Task: estimate the DFT (PBE) result for CoNiSi₄ in I4₁/amd, No. 141.
Answer: volume 13.1 Å³ per atom

Q: What does DFT-LDA give for w-BN in P63mc?
A: The lattice constant a is 2.527 Å, the lattice constant c is 4.181 Å, the density is 3.565 g/cm³, the mean distance to the nearest neighbour is 1.551 Å and the shortest distance between two atoms is 1.551 Å.
Experiment gives it a = 2.549 Å (wurtzite, ceramic, X-ray diffraction) and a density of 3.48 g/cm³ (wurtzite, 300 K).

Q: What does r2SCAN meta-GGA give for neutral Hg on the Mn site in HgMnO₃ in Pm3̄m, No. 221 (40-atom host supercell)?
A: The net spin moment of the cell is 21.79 μB and the largest spin moment on one atom is 2.423 μB.

Task: estimate the HSE06 hybrid DFT result for the SrMgSeTe(112̄0) surface in R3m, No. 160 (t_film = 4.3 Å).
Answer: calculated band gap 2.86 eV

Task: estimate the HSE03 result for BaSrZrSnO₆ in F4̄3m, No. 216 (remark: doubtful: it includes the strain energy of another functional's geometry).
Answer: energy of mixing from Ba2ZrSnO6 and Sr2ZrSnO6 in the Fm-3m structure 3.427 meV/atom

Task: estimate the DFT (PBEsol) result for the (010) surface of Fe3Ni2 in Fmmm (5.6 Å film).
Answer: surface energy 2.67 J/m²

Task: estimate the r2SCAN+D3(BJ) result for lanthanum orthoantimonate in Pbcn, No. 60.
Answer: energy of formation -2.61 eV per atom

Q: What does MS2 give for the 3C-gallium phosphide(110) surface (t_film = 11.5 Å)?
A: The electron affinity is 4.26 eV.
In the lab, it shows an electron affinity of 3.45 eV (single crystal, (110) face, cleaved surface, approximate preliminary value, photoemission).

Q: What does DFT (PBEsol) give for RbCsPtI₆ in F4̄3m, No. 216?
A: The lattice constant a is 11.22 Å.

Task: estimate the r2SCAN meta-GGA result for Mg₃SSe₂ in P3m1, No. 156.
Answer: energy of formation -1.52 eV per atom

Task: estimate the DFT-LDA result for RhCu₃Al₈ in C2, No. 5.
Answer: density of states within about 0.4 eV of the Fermi level 0.374 states/eV per atom

Task: estimate the r2SCAN meta-GGA result for the K₂Au₃(100) surface in Immm, No. 71 (t_film = 7.3 Å).
Answer: surface energy 0.46 J/m²

Task: estimate the DFT (PBEsol) result for PbSbAsO₆ in P312, No. 149 (remark: doubtful: it includes the strain energy of another functional's geometry).
Answer: energy of mixing from PbAs2O6 and PbSb2O6 in the P-31m structure 12.83 meV/atom

Q: What does HSE06@PBE give for the (11-20) surface of ZnCdSe2 in R3m (8.3 Å film)?
A: The calculated smallest direct gap is 2.473 eV.
In experiments on bulk ZnCdSe2 (alloy, F-43m), the band gap is 2.1 eV (experimental value quoted from Adachi's 2009 compilation).

Q: What does DFT-LDA give for neutral interstitial O in cubic strontium titanate (40-atom host supercell)?
A: The largest shift of a host atom is 0.311 Å.

Q: What does r2SCAN meta-GGA give for ordered PdPtGe₀.₅Si₁.₅ in Pm, No. 6 (remark: doubtful: it includes the strain energy of another functional's geometry)?
A: The energy of formation is -0.57 eV per atom.

Task: estimate the rev-vdW-DF2 result for a nanosheet of beta-CdH₂O₂ (1-layer slab) (remark: doubtful).
Answer: hole mass (harmonic mean over directions) 1.304 m_e

Task: estimate the r2SCAN meta-GGA result for a substitutional P impurity at the S site in wurtzite zinc sulfide in P6₃mc, No. 186 (1 in every 18 substituted) (remark: doubtful: the moment doesn't fit the electron count, so bands are partly filled on this k-mesh).
Answer: net spin moment of the cell 0.837 μB and largest spin moment on one atom 0.168 μB

Task: estimate the DFT (PBE) result for a substitutional Zn impurity at the Cu site (next to 8 Ni and 4 Sn) in Ni₃AgCu₂Sn₂ in Cmmm, No. 65 (25% Zn substitution).
Answer: density of states within about 0.4 eV of the Fermi level 0.448 states/eV per atom

Task: estimate the SevenNet-l3i5+D3(BJ) (machine-learned potential) result for Se substituting for Cl in CaCl2 in R-3m (1 in 32) (remark: doubtful: it relaxed to a cell whose proportions differ from the given one's by over 8%).
Answer: substitution energy 3.09 eV

Q: What does DFT (PBE) give for the neutral O interstitial in AuIn₂ in P4/nmm, No. 129 (24-atom host supercell)?
A: The largest shift of a host atom is 0.514 Å.

Q: What does PBE+D3(BJ) give for a nanosheet of BiSbSeTe₂ in R3m, No. 160 (3-layer-thick film) (remark: doubtful)?
A: The electron affinity is 4.44 eV.

Task: estimate the HSE06 hybrid DFT result for a neutral In vacancy in Y3InN4 in R-3m (under +1.2% of biaxial strain in the (0001) plane ({111} on the underlying cubic axes), 32-atom cell) (remark: doubtful).
Answer: net spin moment of the cell 3 μB

Task: estimate the DFT (PBEsol) result for a thin (001)-oriented layer of WGeSi (~12 Å thick ({101} of the parent tetragonal lattice)).
Answer: density of states within about 0.2 eV of the Fermi level 0.429 states/eV per atom